First-principles data

Q: What does LDA give for HfTaC2 (No. 123)?
A: The volume is 11 Å³/atom.

Q: What does PET-OMat-S (machine-learned potential) give for CaAgCoAs2 (I-4m2) (remark: not the ground state)?
A: The volume is 19 Å³/atom.

Q: What does PBEsol give for MgCdSe2 (No. 156)?
A: The volume is 27 Å³/atom.

Task: estimate the PET-OMAD-S (machine-learned potential) result for CaF2 (Fm-3m) (-0.75% uniaxial strain along [110]).
Answer: volume 13 Å³/atom
When unstrained CaF2 (Fm-3m) is measured, the volume is 13.50 Å³/atom (100 K, diffraction).

Q: What does PBE+D3(BJ) give for 3C-SiC (No. 216) (+1% biaxial strain in the (001) plane, other dimensions held)?
A: The calculated smallest direct gap is 4.521 eV.
As measured, unstrained SiC (3C, F-43m) has a smallest direct gap of 6.0 eV (298 K).

Q: What does revPBE give for Ni4As3Bi (No. 25) (-0.5% uniaxial strain along [100])?
A: The density of states within about 0.2 eV of the Fermi level is 0.628 states/eV per atom.

Task: estimate the PET-OMat-S (machine-learned potential) result for Ga3AlO6 (No. 146) (-0.75% uniaxial strain along [0001]).
Answer: energy relative to the unstrained cell 0.449 meV/atom and uniaxial stress, positive in tension -2.056 GPa

Q: What does revPBE give for RuIr (No. 123) (+2.25% shear strain between [001] and [110]) (remark: without LO-TO splitting)?
A: The highest zone-center phonon frequency is 174 cm-1.

Q: What does PBE give for Ti3Pd3Ga2B (No. 38) (remark: doubtful: it includes the strain energy of another functional's geometry)?
A: The formation energy is -0.5 eV/atom.

Task: estimate the PBEsol result for Ni2In-type Fe2Ge.
Answer: formation energy -0.1 eV/atom

Task: estimate the r2SCAN result for TiTaCo8Cu2 (No. 160) (remark: doubtful).
Answer: calculated band gap 0.0 eV

Q: What does LDA give for NbWS3Se (No. 156) (remark: doubtful: it includes the strain energy of another functional's geometry)?
A: The formation energy is -1.1 eV/atom.

Q: What does r2SCAN give for Mn3Fe3Ga2 (No. 12) (+2.4% biaxial strain in the (010) plane)?
A: The net magnetic moment is 1.6 μB/atom.

Q: What does PBEsol give for Co2NiGe2Si (No. 156)?
A: The volume is 12 Å³/atom.

Task: estimate the PBE result for WCu (No. 123) (-3% biaxial strain in the (001) plane).
Answer: density of states within about 0.2 eV of the Fermi level 0.657 states/eV per atom and mean Fermi velocity 5.608 10⁵ m/s

Q: What does PBEsol give for YHf2Zr (Pmm2)?
A: The volume is 24 Å³/atom.

Q: What does PBE give for alpha-W?
A: The bulk modulus is 306 GPa.
When W (Im-3m) is measured, the bulk modulus is 310 GPa (bcc, 298 K).

Task: estimate the PBE result for Al2Cu (No. 123).
Answer: density of states within about 0.2 eV of the Fermi level 0.306 states/eV per atom and mean Fermi velocity 10.02 10⁵ m/s

Task: estimate the SCAN result for CdSnO2 (P4/mmm) (remark: doubtful: it includes the strain energy of another functional's geometry).
Answer: formation energy -1.0 eV/atom

Q: What does PBE give for YAl2Si2 (P-3m1) (+1.2% uniaxial strain along [1-100])?
A: The volume is 20 Å³/atom.
When unstrained YAl2Si2 (P-3m1) is measured, the volume is 20.06 Å³/atom (diffraction).

Task: estimate the MACE-MPA-0+D3(BJ) (machine-learned potential) result for Mo4SeS7 (No. 8) (+2.25% biaxial strain in the (001) plane) (remark: doubtful: this method may have relaxed the cell to another structure than the given one).
Answer: volume 18 Å³/atom

Q: What does PBE give for In2Ga3AlN6 (No. 156) (+1.6% biaxial strain in the (11-20) plane)?
A: The energy relative to the unstrained cell is 6.151 meV/atom and the mean in-plane stress, positive in tension is 4.827 GPa.

Q: What does PBE give for CaNi7Cd2In4 (No. 72)?
A: The formation energy is -0.2 eV/atom.

Task: estimate the MACE-MPA-0 (machine-learned potential) result for Ag4InBi (No. 187).
Answer: formation energy 0.1 eV/atom

Task: estimate the PBEsol result for Na3SbO4 (No. 218) (+2% biaxial strain in the (111) plane).
Answer: volume 15 Å³/atom
Experimentally, unstrained Na3SbO4 (P2/c) has a volume of 12.21 Å³/atom (diffraction).

Task: estimate the HSE06 result for AlGa2N3 (No. 164).
Answer: calculated band gap 2.8 eV
In the lab, AlGa2N3 (alloy, P63mc) shows a band gap of 4.09 eV (film, photoluminescence peak).

Task: estimate the BLYP result for rock-salt ScS (+1.5% biaxial strain in the (110) plane).
Answer: volume 19 Å³/atom
In the lab, unstrained ScS (Fm-3m) shows a volume of 17.23 Å³/atom (diffraction).

Q: What does LDA give for a 2D slab of Sb2STe2 (+0.75% biaxial strain in its plane)?
A: The energy relative to the unstrained cell is 0.848 meV/atom and the mean in-plane stress, positive in tension is 0.651 N/m.

Q: What does PBE give for layered LiRhO2 (No. 166)?
A: The volume is 10 Å³/atom.

Task: estimate the PBEsol result for Sr2ZrTiO6 (No. 25).
Answer: density 5.182 g/cm³, mean distance to the nearest neighbour 2.079 Å, lattice constant a 4.014 Å, lattice constant b 7.955 Å, lattice constant c 4.117 Å and mean distance from the Zr site to its 6 nearest neighbours 2.056 Å

Task: estimate the WC result for TiCrNb2N4 (P3m1) (at 2.5 GPa).
Answer: net magnetic moment 0.2 μB/atom

Task: estimate the WC result for RuCo2Si6 (P-3m1).
Answer: density of states within about 0.2 eV of the Fermi level 0.349 states/eV per atom